DFT results

When tetragonal Li4SrSe2I2 (P4/mmm) is calculated with LDA (VWN), the mean electron effective mass is 0.55 electron masses.
We ran CHGNet 0.3.0 (machine-learned potential) on B1 AlN (under biaxial strain of -1.5% in the (110) plane) (remark: without LO-TO splitting) and found that its highest zone-center phonon frequency is 408 cm⁻¹. Measurements on AlN (F-43m) find a highest zone-centre phonon of 646 cm⁻¹ (film, infrared spectroscopic ellipsometry).
When trigonal CoIr3Ni2Si3 (cobalt iridium nickel silicide) (P3m1) is calculated with rSCAN, the density of states within about 0.2 eV of the Fermi level is 0.482 states/eV per atom, the spin polarisation near the Fermi level is -21.25 % and the largest spin moment on one atom is 1.398 μB.
When tetragonal Nb2S5 (niobium sulfide) (I4/mmm) is calculated with PET-OMAD-S (machine-learned potential), the bulk modulus is 57 GPa.
When tetragonal ZnGa2S4 (zinc gallium sulfide) (P-42m) is calculated with PBE, the volume is 21.6 Å³ per atom.
We ran PET-MAD-S 1.6 (machine-learned potential) on InAlP2 (P3m1) (P3m1 order with 33% unlike pairs) and found that its volume is 23.0 Å³ per atom.
We ran PBE on rhombohedral HfZr2Nb2N5 (hafnium zirconium niobium nitride) (R3m) (P = 4 GPa) and found that its calculated band gap is 0.00 eV.
When Sn2ZrTiO6 (Pmm2) (on the lattice of Pb2ZrTiO6) is calculated with r2SCAN (remark: doubtful), the hole mass (harmonic mean over directions) is 0.534 m_e.
When orthorhombic Co2CrO5 (cobalt chromium oxide) (Cmcm) is calculated with r2SCAN, the net magnetic moment is 0.25 μB per atom.
We ran LAK on cubic Pb-Bi compound PbBi (Pm-3m) and found that its density of states within about 0.2 eV of the Fermi level is 0.671 states/eV per atom and its mean Fermi velocity is 9.949 10⁵ m/s.
We ran PET-MAD-S 1.6+D3(BJ) (machine-learned potential) on w-InN (-2.25% equibiaxial strain in (10-10), other strain components zero) (remark: without LO-TO splitting) and found that its highest zone-center phonon frequency is 612 cm⁻¹. Experiment gives InN (F-43m) a highest zone-centre phonon of 457 cm⁻¹ (film, Raman scattering).
We ran PBE on YScInN3 (P-3m1) (+1% biaxial strain in the (0001) plane) and found that its lattice constant a is 3.377 Å, its lattice constant c is 16.16 Å, its density is 6.051 g/cm³, its mean distance to the nearest neighbour is 2.353 Å, its shortest distance from N to its first shell of neighbours is 2.297 Å and its longest distance from N to its first shell of neighbours is 2.421 Å.
We ran PBE on orthorhombic Cs-Ni-Ga compound Cs3NiGa4 (Pmmn) and found that its net magnetic moment is 0.00 μB per atom.
When trigonal ordered Ge0.25Si0.75O2 (P3) is calculated with PBE, the lattice constant a is 5.116 Å, the lattice constant c is 8.844 Å, the density is 2.359 g/cm³, the mean distance to the nearest neighbour is 1.642 Å, the shortest distance from O to its first shell of neighbours is 1.623 Å and the longest distance from O to its first shell of neighbours is 1.765 Å.
We ran PBE on tetragonal PbGeC2 (P-4m2) (-1% axial strain in the [110] direction) (remark: without LO-TO splitting) and found that its highest zone-center phonon frequency is 619 cm⁻¹.
When tetragonal Cs2Pb2Cl3Br3 (P-4m2) (P = 4 GPa) is calculated with r2SCAN, the volume is 34.5 Å³ per atom.
We ran PET-OMAD-S (machine-learned potential) on hexagonal ordered Ge1.5Sn1.5N4 (P-6) (P = 10 GPa) and found that its volume is 13.0 Å³ per atom.
When monoclinic W-Cr compound WCr7 (P2/m) is calculated with PBE, the density of states within about 0.2 eV of the Fermi level is 0.711 states/eV per atom.
We ran PBEsol on trigonal AgAlS2 (silver aluminum sulfide) (P3m1) (-1% axial strain in the [1-100] direction) and found that its hole mass (harmonic mean over directions) is 0.730 m_e, its energy relative to the unstrained cell is 0.613 meV/atom and its uniaxial stress, positive in tension is -1.111 GPa.
We ran PET-MAD-S 1.6 (machine-learned potential) on orthorhombic ordered Zr0.5Ti0.5Ge (Pmmn) and found that its volume is 17.6 Å³ per atom.
When rhombohedral YAlSe3 (yttrium aluminum selenide) (R3c) is calculated with PBE, the mean electron effective mass is 0.38 electron masses.
When tetragonal BaCaHf2O6 (barium calcium hafnium oxide) (P4/mmm) (cell parameters taken from BaPbHf2O6) is calculated with SevenNet-0 (machine-learned potential) (remark: without LO-TO splitting), the highest zone-center phonon frequency is 764 cm⁻¹.
We ran SevenNet-0 (machine-learned potential) on K2Li2Ta3NbO12 (R3) and found that its volume is 12.8 Å³ per atom.
When trigonal In2PBi (P3m1) is calculated with PBEsol, the calculated band gap is 0.00 eV.
When ZrMoSi2 (Pmm2) is calculated with SCAN, the volume is 16.3 Å³ per atom.
We ran rigid-ion Morse (force field) on tetragonal SrCaZrTiO6 (I-4) and found that its volume is 12.7 Å³ per atom.
When ZrSi (Cmcm) is calculated with PET-OMat-S (machine-learned potential), the volume is 20.8 Å³ per atom. In the lab, it shows a volume of 17.49 Å³/atom (diffraction).
When monoclinic Ga2AlBN4 (Pm) (under biaxial strain of -1% in the (001) plane) is calculated with PBEsol, the longest distance from N to its first shell of neighbours is 1.928 Å and the strain normal to the (001) plane is 0.505 %.
When Ir2Pt2GeSi3 (Pm) is calculated with r2SCAN, the shortest distance from Ir to its first shell of neighbours is 2.394 Å and the longest distance from Ir to its first shell of neighbours is 3.088 Å.
We ran PBE on L11 CoPt (R-3m) (-4.5% axial strain in the [0001] direction) and found that its net magnetic moment is 1.06 μB per atom. As measured, unstrained CoPt (tetragonal, P4/mmm) has a saturation moment per atom of 1.18 μB (low temperature).
When rhombohedral CoCO3 (R-3c) (-1.5% axial strain in the [0001] direction) is calculated with PBE, the largest spin moment on one atom is 2.485 μB, the energy relative to the unstrained cell is 0.733 meV/atom and the uniaxial stress, positive in tension is -1.733 GPa.
We ran HSE06@PBE on trigonal Rb3Ta2NbO9 (rubidium tantalum niobium oxide) (P-3m1) (cell parameters taken from K3Ta2NbO9) and found that its calculated smallest direct gap is 3.902 eV.